Calculated properties

When MnSbS3 (space group R-3, No. 148) is calculated with DFT-PBEsol, the theoretical largest gap near E_F is 0.215 eV and the theoretical energy gap between occupied and unoccupied states is 0.215 eV.
When ordered KCl0.6Br0.4 (space group C2/m, No. 12) is calculated with HSE06@PBE, the theoretical largest gap near E_F is 5.667 eV and the theoretical energy gap between occupied and unoccupied states is 5.667 eV.
We ran DFT-PBEsol on a C_N center (site 5 of 8) in ordered In0.125Al0.875N (space group P3m1, No. 156) (dopant: C, 12.5%) and found that its theoretical largest gap near E_F is 1.508 eV and its theoretical energy gap between occupied and unoccupied states is 0.000 eV.
We ran DFT-r2SCAN on Bi substituting for Ti in a sheet of ZrTiP2Cl2 (1 in 6) and found that its theoretical largest gap near E_F is 0.661 eV and its theoretical energy gap between occupied and unoccupied states is 0.306 eV.
When Se substituting for Br in YBi2O4Br (space group P4/mmm) (1 in 4) is calculated with DFT-r2SCAN, the theoretical largest gap near E_F is 1.279 eV and the theoretical energy gap between occupied and unoccupied states is 0.000 eV.
When lanthanum oxide (space group P6/mmm, No. 191) is calculated with DFT-PBE, the theoretical largest gap near E_F is 1.625 eV and the theoretical energy gap between occupied and unoccupied states is 1.625 eV. In the lab, La2O3 (P-3m1) shows a band gap of 6.0 eV.
When an Al_Cd center (site 4 of 4) in Cd4Zn2Se3Te3 (space group Cm, No. 8) (dopant: Al, 25%) is calculated with DFT (LDA), the theoretical largest gap near E_F is 0.379 eV and the theoretical energy gap between occupied and unoccupied states is 0.000 eV.
We ran DFT-PBE on NaLiTa2O4 (space group P-3m1, No. 164) (ε_biaxial = -0.8%, strain plane (0001)) and found that its theoretical largest gap near E_F is 1.686 eV and its theoretical energy gap between occupied and unoccupied states is 1.686 eV.
We ran DFT-PBE on a V_Zn⁰ center in Y3TlZnP4 (space group P-43m, No. 215) (36-site supercell) and found that its theoretical largest gap near E_F is 0.905 eV and its theoretical energy gap between occupied and unoccupied states is 0.000 eV.
We ran DFT-HSE06 on In4GaAs4Sb (space group Cm, No. 8) and found that its theoretical largest gap near E_F is 0.386 eV and its theoretical energy gap between occupied and unoccupied states is 0.386 eV.
We ran HSE06@PBE on a Se_S⁰ center in Sb2SSeI2 (space group P2_1/m, No. 11) (24-site supercell) and found that its theoretical largest gap near E_F is 1.981 eV and its theoretical energy gap between occupied and unoccupied states is 1.981 eV.
When a V_P⁰ center (site 2 of 3) in Ga5AlP3As3 (space group P1, No. 1) (36-site supercell) is calculated with DFT-PBE, the theoretical largest gap near E_F is 0.294 eV and the theoretical energy gap between occupied and unoccupied states is 0.000 eV.
When a V_Ge⁰ center (site 2 of 2) in Ge2BiSbTe5 (space group R3m, No. 160) (36-site supercell) is calculated with DFT-HSE06, the theoretical largest gap near E_F is 0.409 eV and the theoretical energy gap between occupied and unoccupied states is 0.000 eV.
We ran PW91 on YScIn2N4 (space group Pm, No. 6) and found that its theoretical largest gap near E_F is 1.237 eV and its theoretical energy gap between occupied and unoccupied states is 1.237 eV.
We ran DFT-PBEsol on a neutral Mg vacancy in Mg4GeSiO8 (space group I-4) (28-atom cell) and found that its theoretical largest gap near E_F is 3.713 eV and its theoretical energy gap between occupied and unoccupied states is 0.000 eV.
When a Mg_Sc center in ordered Sc0.5In0.5N (space group Pmmn, No. 59) (dopant: Mg, 12.5%) is calculated with DFT-PBEsol, the theoretical largest gap near E_F is 1.951 eV and the theoretical energy gap between occupied and unoccupied states is 0.000 eV.
When a neutral Se vacancy in Ge4S2SeTe (space group Pm) (32-atom cell) is calculated with DFT-HSE06, the theoretical largest gap near E_F is 0.673 eV and the theoretical energy gap between occupied and unoccupied states is 0.673 eV.
We ran DFT-PBE on a V_O⁰ center in Zr2N2O (space group P2_1/m, No. 11) (40-site supercell) and found that its theoretical largest gap near E_F is 0.692 eV and its theoretical energy gap between occupied and unoccupied states is 0.000 eV.
We ran PBEsol+U on a Vac_O⁰ center (site 8 of 8) in HfTi2VO8 (space group Pm, No. 6) (24-site supercell) and found that its theoretical largest gap near E_F is 1.286 eV and its theoretical energy gap between occupied and unoccupied states is 0.765 eV.
When Mg3Zn5O8 (space group P3m1) is calculated with DFT-PBEsol, the theoretical largest gap near E_F is 1.235 eV and the theoretical energy gap between occupied and unoccupied states is 1.235 eV.
We ran PBE0@PBE on a neutral Mg-on-Zn antisite in MgZnO2 (space group P3m1) (36-atom cell) and found that its theoretical largest gap near E_F is 4.535 eV and its theoretical energy gap between occupied and unoccupied states is 4.535 eV. In the lab, Mg0.5Zn0.5O (alloy) shows a band gap of 4.5 eV (film, metastable solid solution).
When molybdenum diselenide (space group P6_3/mmc, No. 194) (ε_biaxial = -3%, strain plane (0001)) is calculated with HSEsol, the theoretical largest gap near E_F is 1.328 eV and the theoretical energy gap between occupied and unoccupied states is 1.328 eV. In the lab, unstrained MoSe2 (layer-type, P63/mmc) shows a band gap of 1.1 eV.
When wurtzite gallium phosphide (space group P6_3mc, No. 186) is calculated with DFT-PBE, the theoretical largest gap near E_F is 1.436 eV and the theoretical energy gap between occupied and unoccupied states is 1.436 eV. Measurements on GaP (wurtzite, P63mc) find a band gap of 2.13 eV (nanostructure, 4 K).
We ran DFT-PBE on an Au_Pt center in Rb2PtS2 (space group Immm, No. 71) (dopant: Au, 14.3%) and found that its theoretical largest gap near E_F is 0.601 eV and its theoretical energy gap between occupied and unoccupied states is 0.239 eV.
We ran HSE06@PBE on Li2TaPO6 (space group R3, No. 146) and found that its theoretical largest gap near E_F is 5.548 eV and its theoretical energy gap between occupied and unoccupied states is 5.548 eV.
We ran DFT-HSE06 on a Rb_Cs⁰ center in ordered Cs0.5Rb0.5H (space group R-3m, No. 166) (28-site supercell) and found that its theoretical largest gap near E_F is 3.521 eV and its theoretical energy gap between occupied and unoccupied states is 3.521 eV.
When HgZn2S3 (space group P3m1) is calculated with HSE06@PBE, the theoretical largest gap near E_F is 1.316 eV and the theoretical energy gap between occupied and unoccupied states is 1.316 eV.
When BST50 (space group Cm, No. 8) is calculated with DFT-HSE06, the theoretical largest gap near E_F is 3.436 eV and the theoretical energy gap between occupied and unoccupied states is 3.436 eV. In the lab, Ba0.5Sr0.5TiO3 (alloy, Pm-3m) shows an optical gap of 3.05 eV (film, spin-coated at 5500 rpm on Si(100), annealed 850 C, reflectance Tauc plot).
When t-barium tetrafluorostannate is calculated with HSE06@PBE, the theoretical largest gap near E_F is 4.372 eV and the theoretical energy gap between occupied and unoccupied states is 4.372 eV.
We ran DFT-PBEsol on a Sn_As center in zinc-blende aluminum arsenide (space group F-43m, No. 216) (1 of 16 replaced) and found that its theoretical largest gap near E_F is 0.876 eV and its theoretical energy gap between occupied and unoccupied states is 0.000 eV. As measured, undoped AlAs (F-43m) has a band gap of 2.16 eV (approximate).
We ran r²SCAN0 on a N_O center (4-fold site) in NaLiNb2O6 (space group R3, No. 146) (1 of 24 replaced) (remark: doubtful) and found that its theoretical largest gap near E_F is 3.157 eV.
We ran DFT (LDA) on ordered K0.25Na0.75I (space group Pm-3m, No. 221) and found that its theoretical largest gap near E_F is 3.420 eV and its theoretical energy gap between occupied and unoccupied states is 3.420 eV.